Computed values

compound  space group  system  theory  result  lab value
orthorhombic ordered Mg₀.₅Hg₀.₅Se  Pmn2₁  temperature: 300  HSE  HSE06 lattice thermal conductivity κ_lat in the c direction at 300 K from the phonon Boltzmann equation 1.66 W m⁻¹ K⁻¹  -
La6WO12  R-3  temperature: 300  HSE  HSE06 lattice thermal conductivity κ_lat in the c direction at 300 K from the phonon Boltzmann equation 3.76 W m⁻¹ K⁻¹  -
NaCaTiTaO6  P21  temperature: 300  HSE  HSE06 lattice thermal conductivity κ_lat in the c direction at 300 K from the phonon Boltzmann equation 3.26 W m⁻¹ K⁻¹  -
tetragonal ZnPrSbO  P4/nmm  temperature: 300  HSE  HSE06 lattice thermal conductivity κ_lat in the c direction at 300 K from the phonon Boltzmann equation 1.87 W m⁻¹ K⁻¹  -
orthorhombic cadmium aluminum bismuth telluride (CdAlBiTe)  Pca2₁  temperature: 300  HSE  HSE06 lattice thermal conductivity κ_lat in the c direction at 300 K from the phonon Boltzmann equation 4.33 W m⁻¹ K⁻¹  -
Mg4HgS5  Cmc21  temperature: 300  HSE  HSE06 lattice thermal conductivity κ_lat in the c direction at 300 K from the phonon Boltzmann equation 6.01 W m⁻¹ K⁻¹; κ_L enhancement of the isotopically pure crystal over natural abundance at 300 K in HSE06 2.55 %  -
orthorhombic calcium titanium oxide (CaTi₂O₅)  Pmmn  temperature: 300  HSE  HSE06 lattice thermal conductivity κ_lat in the c direction at 300 K from the phonon Boltzmann equation 3.46 W m⁻¹ K⁻¹  -
rhombohedral AlZnSbTe  R3m  temperature: 300  HSE  HSE06 lattice thermal conductivity κ_lat in the c direction at 300 K from the phonon Boltzmann equation 14.28 W m⁻¹ K⁻¹  -
orthorhombic ordered Mg₀.₅Zn₀.₅S  Pna2₁  temperature: 300  HSE  HSE06 lattice thermal conductivity κ_lat in the c direction at 300 K from the phonon Boltzmann equation 13.48 W m⁻¹ K⁻¹  -
chalcopyrite ZGP  -  temperature: 300  HSE  HSE06 lattice thermal conductivity κ_lat in the c direction at 300 K from the phonon Boltzmann equation 41.89 W m⁻¹ K⁻¹  thermal conductivity 36 W/(m K) (chalcopyrite, single crystal, along c)
Cd4Se3S  R3m  temperature: 300  HSE  HSE06 lattice thermal conductivity κ_lat in the c direction at 300 K from the phonon Boltzmann equation 8.26 W m⁻¹ K⁻¹  -
monoclinic SnBeAsP  Cc  temperature: 300  HSE  HSE06 lattice thermal conductivity κ_lat in the c direction at 300 K from the phonon Boltzmann equation 32.10 W m⁻¹ K⁻¹  -
Ca5Sb2Te2  C2/m  temperature: 300  HSE  HSE06 lattice thermal conductivity κ_lat in the c direction at 300 K from the phonon Boltzmann equation 1.56 W m⁻¹ K⁻¹  -
kyawthuite (bismuth antimonate)  -  temperature: 300  HSE  HSE06 lattice thermal conductivity κ_lat in the c direction at 300 K from the phonon Boltzmann equation 9.55 W m⁻¹ K⁻¹  -
hexagonal potassium niobium selenide (KNbSe₂)  P6₃/mmc  temperature: 300  HSE  HSE06 lattice thermal conductivity κ_lat in the c direction at 300 K from the phonon Boltzmann equation 3.86 W m⁻¹ K⁻¹  -
orthorhombic ordered Mg₀.₂₅Zn₀.₇₅O  Pmn2₁  temperature: 300  HSE  HSE06 lattice thermal conductivity κ_lat in the c direction at 300 K from the phonon Boltzmann equation 34.35 W m⁻¹ K⁻¹  -
Cu2HgSiSeS3  Cm  temperature: 300  HSE  HSE06 lattice thermal conductivity κ_lat in the c direction at 300 K from the phonon Boltzmann equation 1.38 W m⁻¹ K⁻¹  -
orthorhombic ScAsTe  Pnma  temperature: 300  HSE  HSE06 lattice thermal conductivity κ_lat in the c direction at 300 K from the phonon Boltzmann equation 4.07 W m⁻¹ K⁻¹  -
monoclinic ordered MgSe₀.₂S₀.₈  C2/m  temperature: 300, grain: 20  HSE  HSE06 lattice thermal conductivity κ_lat in the c direction at 300 K from the phonon Boltzmann equation 4.84 W m⁻¹ K⁻¹  -
olivine-type Mg₂SiSe₄  -  temperature: 300  HSE  HSE06 lattice thermal conductivity κ_lat in the c direction at 300 K from the phonon Boltzmann equation 3.75 W m⁻¹ K⁻¹  -
monticellite (calcium magnesium orthosilicate)  Pnma  temperature: 300  HSE  HSE06 lattice thermal conductivity κ_lat in the c direction at 300 K from the phonon Boltzmann equation 6.72 W m⁻¹ K⁻¹  thermal conductivity 3.18 W/(m K) (monticellite, 298 K)
ErAgTe2  P3m1  temperature: 300  HSE  HSE06 lattice thermal conductivity κ_lat in the c direction at 300 K from the phonon Boltzmann equation 0.73 W m⁻¹ K⁻¹  -
kesterite copper zinc tin sulfide  -  temperature: 300  HSE  HSE06 lattice thermal conductivity κ_lat in the c direction at 300 K from the phonon Boltzmann equation 8.91 W m⁻¹ K⁻¹  thermal conductivity 5.1 W/(m K) (single crystal, 295 K, 3-omega method)
MgHg2Te3  Imm2  temperature: 300  HSE  HSE06 lattice thermal conductivity κ_lat in the c direction at 300 K from the phonon Boltzmann equation 1.22 W m⁻¹ K⁻¹  -
tetragonal Ga₃AgAs₂Se₂  P4̄m2  temperature: 300  HSE  HSE06 lattice thermal conductivity κ_lat in the c direction at 300 K from the phonon Boltzmann equation 1.59 W m⁻¹ K⁻¹  -
monoclinic scandium gallium oxide (ScGaO₃)  C2/m  temperature: 300  HSE  HSE06 lattice thermal conductivity κ_lat in the c direction at 300 K from the phonon Boltzmann equation 18.73 W m⁻¹ K⁻¹  -
tetradymite-type Sb₂Te₂Se  -  temperature: 300  HSE06+D3  HSE06 lattice thermal conductivity κ_lat in the c direction at 300 K from the phonon Boltzmann equation 0.70 W m⁻¹ K⁻¹  -
orthorhombic indium oxyfluoride  Fddd  temperature: 300  HSE  HSE06 lattice thermal conductivity κ_lat in the c direction at 300 K from the phonon Boltzmann equation 2.98 W m⁻¹ K⁻¹  -
trigonal PtCoAsO₆  P312  temperature: 300  HSE  HSE06 lattice thermal conductivity κ_lat in the c direction at 300 K from the phonon Boltzmann equation 32.75 W m⁻¹ K⁻¹  -
monoclinic SnGe₂O₆  C2/c  temperature: 300  HSE  HSE06 lattice thermal conductivity κ_lat in the c direction at 300 K from the phonon Boltzmann equation 5.02 W m⁻¹ K⁻¹  -
hexagonal GaYO₃  P6₃cm  temperature: 300  HSE  HSE06 lattice thermal conductivity κ_lat in the c direction at 300 K from the phonon Boltzmann equation 13.48 W m⁻¹ K⁻¹  -
orthorhombic yttrium gallium oxide (Y₃GaO₆)  Cmc2₁  temperature: 300  HSE  HSE06 lattice thermal conductivity κ_lat in the c direction at 300 K from the phonon Boltzmann equation 6.17 W m⁻¹ K⁻¹  -